DFT results

According to GGA-PBEsol, Ca₂CuAuO₄ in P4/mmm has a mean atomic volume of 13.8 Å³/atom.

At the r²SCAN level, LaAlGe2 in P-3m1 shows a resistivity ρ at 300 K of 102.5 uOhm cm.

At the GGA-PBEsol level, Cr₄Ru in I4/m (biaxial ε∥ = -1%, (001) plane) shows a frequency of the lowest Γ-point optical mode (negative values denote imaginary frequencies) of 165.7 cm⁻¹.

In the lab, WP (Pnma) shows a band gap of 0 eV (a metal, no gap). At the GGA-PBEsol level, WP in P63/mmc (started as wurtzite) shows a calculated bandgap of 0.00 eV.

At the r²SCAN level, MoRuNiAl in F-43m (same cell size and shape as TiRuNiAl) shows a DOS within ~0.2 eV of EF of 0.957 states/eV per atom, a Fermi velocity averaged over the Fermi surface of 2.291 10⁵ m/s, a spin polarization ratio near the Fermi energy of -59.61 % and a largest single-site spin moment (m_max) of 0.662 Bohr magnetons.

According to HSE, ScAl₅N₆ in P3m1 has a calculated bandgap of 4.24 eV.

At the WC level, Co₄CuAgAl₂ in Cmmm shows a DOS within ~0.4 eV of EF of 1.279 states/eV per atom, a spin polarization ratio near the Fermi energy of -70.65 % and a largest single-site spin moment (m_max) of 1.136 Bohr magnetons.

Measurements on GaAl2N3 (alloy, P63mc) find a band gap of 4.87 eV (film, optical transmittance and reflectance). According to DD-PBE0, GaAl2N3 in Imm2 (at 10 GPa) has a calculated bandgap of 5.08 eV.

According to HSE, Sr₂Cu₂HfSe₅ in C2/m has a mean atomic volume of 23.7 Å³/atom.

At the GGA-PBEsol level, ordered PtIn₀.₂₅Ga₀.₇₅Ge in P-43m shows a DOS within ~0.4 eV of EF of 0.319 states/eV per atom, a Voigt–Reuss–Hill shear modulus of 25.48 GPa, an E_Hill of 71.65 GPa, an elastic tensor component C11 of 157.1 GPa, an elastic tensor component C12 of 112.4 GPa and an elastic tensor component C44 of 27.81 GPa.

According to HISS, TiMo₃Ru₄ in P-6m2 has a mean atomic volume of 14.2 Å³/atom.

At the GGA-PBEsol level, VCrPt₄ in Pmmm (remark: without LO-TO splitting) shows a highest Γ-point phonon frequency of 251 cm⁻¹.

At the HSE level, LaZrBi in P4/nmm shows an E_f of -0.76 eV per atom.

At the r2SCAN+rVV10 level, Zr₂AuAg in Pmm2 (remark: doubtful: it includes the strain energy of another functional's geometry) shows an E_f of -0.28 eV per atom.

At the PET-MAD-S 1.6 (machine-learned potential) level, Au₅In in R32 (remark: without LO-TO splitting) shows a highest Γ-point phonon frequency of 125 cm⁻¹.

At the optB88-vdW level, LaYCo in Immm ([100] axis strained by +1.6%, remaining dimensions unchanged) shows a DOS within ~0.2 eV of EF of 0.985 states/eV per atom.